DFT results

K2SO4 in Pnma by r2SCANh (remark: without LO-TO splitting) => highest zone-center phonon frequency 1186 cm⁻¹ [experiment: highest zone-centre phonon = 1146 cm⁻¹ (powder, Raman)]
cubic perovskite TiSrO₃ by DFT-r2SCAN (remark: without LO-TO splitting) => highest zone-center phonon frequency 536 cm⁻¹ [experiment: highest zone-centre phonon = 546 cm⁻¹ (cubic perovskite, earlier experimental reports)]
orthorhombic W₃Al₂O₁₂ by rVV10 (remark: without LO-TO splitting) => highest zone-center phonon frequency 1014 cm⁻¹
rocksalt CaSe by SCAN (remark: without LO-TO splitting) => highest zone-center phonon frequency 181 cm⁻¹ [experiment: highest zone-centre phonon = 168 cm⁻¹ (single crystal, infrared reflection)]
strontium iron arsenide SrFe₂As₂ in I4/mmm, no. 139 by DFT (LDA) (remark: without LO-TO splitting) => highest zone-center phonon frequency 338 cm⁻¹ [experiment: highest zone-centre phonon = 264 cm⁻¹ (tetragonal ThCr2Si2 type, 300 K, polarized Raman scattering)]
rutile SnO₂ in P4₂/mnm, no. 136 by vdW-DF-cx (remark: without LO-TO splitting) => highest zone-center phonon frequency 734 cm⁻¹ [experiment: highest zone-centre phonon = 779.5 cm⁻¹ (rutile, powder, 80 K, Raman spectroscopy)]
211 MAX phase AlTi₂C by BEEF-vdW (remark: without LO-TO splitting) => highest zone-center phonon frequency 639 cm⁻¹
rock-salt RbBr in Fm-3m by PET-OMAD, harmonic, on a structure that the potential relaxed and DFT didn't (remark: without LO-TO splitting) => highest zone-center phonon frequency 84 cm⁻¹ [experiment: RbBr (Fm-3m): highest zone-centre phonon = 88 cm⁻¹ (film, far-infrared transmission)]
m-VLaO₄ by PET-OMat, harmonic, on a structure that the potential relaxed and DFT didn't (remark: without LO-TO splitting) => highest zone-center phonon frequency 863 cm⁻¹ [experiment: highest zone-centre phonon = 881 cm⁻¹ (monazite, infrared)]
sanmartinite (WZnO₄) by r2SCANh (remark: without LO-TO splitting) => highest zone-center phonon frequency 922 cm⁻¹ [experiment: highest zone-centre phonon = 908 cm⁻¹ (wolframite, monoclinic, powder, 300 K, Raman scattering)]
rocksalt BaO in Fm3̄m, no. 225 by revTPSS (remark: without LO-TO splitting) => highest zone-center phonon frequency 91 cm⁻¹ [experiment: highest zone-centre phonon = 146 cm⁻¹ (infrared TO mode)]
zircon-type YbPO₄ by PET-OMat, harmonic, on a structure that the potential relaxed and DFT didn't (remark: without LO-TO splitting) => highest zone-center phonon frequency 1023 cm⁻¹ [experiment: highest zone-centre phonon = 1065 cm⁻¹ (295 K, micro-Raman)]
cubic CdF₂ by OFR2 (remark: without LO-TO splitting) => highest zone-center phonon frequency 307 cm⁻¹ [experiment: highest zone-centre phonon = 315 cm⁻¹ (300 K, Raman scattering)]
rocksalt RbCl in Fm3̄m, no. 225 by revTPSS (remark: without LO-TO splitting) => highest zone-center phonon frequency 102 cm⁻¹ [experiment: RbCl (Fm-3m): highest zone-centre phonon = 118 cm⁻¹ (film, far-infrared transmission)]
rhombohedral Sb₂Te₃ by r2SCAN0 (remark: without LO-TO splitting) => highest zone-center phonon frequency 182 cm⁻¹ [experiment: highest zone-centre phonon = 165.3 cm⁻¹ (rhombohedral layered tetradymite type, single crystal, 300 K, Raman spectroscopy)]
cubic TaKO₃ by DFT-PBE (remark: without LO-TO splitting) => highest zone-center phonon frequency 503 cm⁻¹ [experiment: highest zone-centre phonon = 546 cm⁻¹ (single crystal, 300 K, hyper-Raman scattering)]
spinel Fe₂ZnO₄ in Fd3̄m, no. 227 by DFT-PBEsol (remark: without LO-TO splitting) => highest zone-center phonon frequency 693 cm⁻¹ [experiment: highest zone-centre phonon = 647 cm⁻¹ (spinel, 300 K, Raman spectroscopy)]
3R-InCuO₂ by DFT-PBE (remark: without LO-TO splitting) => highest zone-center phonon frequency 626 cm⁻¹ [experiment: highest zone-centre phonon = 678 cm⁻¹ (3-layer polytype, powder, Raman)]
AlTa₄C₃ MAX phase by r2SCANh (remark: without LO-TO splitting) => highest zone-center phonon frequency 691 cm⁻¹ [experiment: highest zone-centre phonon = 685 cm⁻¹ (α, highest Raman-active mode, E1g, Raman spectroscopy)]
pyrochlore Zr₂Nd₂O₇ by revTPSS (remark: without LO-TO splitting) => highest zone-center phonon frequency 739 cm⁻¹
YVO4 in I41/amd by BEEF-vdW (remark: without LO-TO splitting) => highest zone-center phonon frequency 869 cm⁻¹ [experiment: highest zone-centre phonon = 891.1 cm⁻¹ (Raman)]
orthorhombic PdSe2 in Pbca by vdW-DF-cx (remark: without LO-TO splitting) => highest zone-center phonon frequency 193 cm⁻¹ [experiment: highest zone-centre phonon = 271.5 cm⁻¹ (orthorhombic puckered pentagonal layered, 300 K, Raman)]
ZrSiS in P4/nmm, no. 129 by r2SCANh (remark: without LO-TO splitting) => highest zone-center phonon frequency 344 cm⁻¹ [experiment: highest zone-centre phonon = 347 cm⁻¹ (tetragonal PbFCl-type, single crystal, 300 K, Raman spectroscopy)]
naquite (FeSi) by r2SCAN-L (remark: without LO-TO splitting) => highest zone-center phonon frequency 475 cm⁻¹ [experiment: highest zone-centre phonon = 436 cm⁻¹ (cubic B20, Raman scattering)]